Lattice constant c: theory against experiment

### Mo5Ge3 (I4/mcm)
| source | value | notes |
|---|---|---|
| PBE | 4.994 Å | calculated |
| PBEsol | 4.94 Å | calculated |
| r2SCAN | 4.958 Å | calculated |
| expt. | 4.973 Å | W5Si3 type |
| expt. | 4.965 Å | single crystal, single-crystal diffraction |

### Zr2SnC MAX phase
| source | value | notes |
|---|---|---|
| PBE0 | 14.68 Å | calculated |
| rVV10 | 14.74 Å | calculated |
| LDA | 14.48 Å | calculated |
| PBEsol | 14.57 Å | calculated |
| r2SCAN | 14.63 Å | calculated |
| expt. | 14.57 Å | powder |
| expt. | 14.6 Å | - |

### CeRh2B2C (I4/mmm)
| source | value | notes |
|---|---|---|
| r2SCAN | 10.17 Å | calculated |
| expt. | 10.176 Å | - |

### Sr4As2O (I4/mmm)
| source | value | notes |
|---|---|---|
| PBEsol | 16.2 Å | calculated |
| PBE | 16.45 Å | calculated |
| r2SCAN | 16.36 Å | calculated |
| expt. | 16.364 Å | - |

### HoMn2Si2 (I4/mmm)
| source | value | notes |
|---|---|---|
| PBEsol | 10.14 Å | calculated |
| expt. | 10.424 Å | diffraction |

### ErNi3Al9 (R32)
| source | value | notes |
|---|---|---|
| PBE | 27.38 Å | calculated |
| expt. | 27.346 Å | single crystal, 293 K, single-crystal X-ray diffraction |

### LuTlTe2 (R-3m)
| source | value | notes |
|---|---|---|
| PBE | 24.6 Å | calculated |
| PBEsol | 24.03 Å | calculated |
| expt. | 24.26 Å | α-NaFeO2 type |

### NaAgO (I4/mmm)
| source | value | notes |
|---|---|---|
| PBEsol | 4.638 Å | calculated |
| r2SCAN | 4.594 Å | calculated |
| PBE | 4.693 Å | calculated |
| expt. | 4.617 Å | - |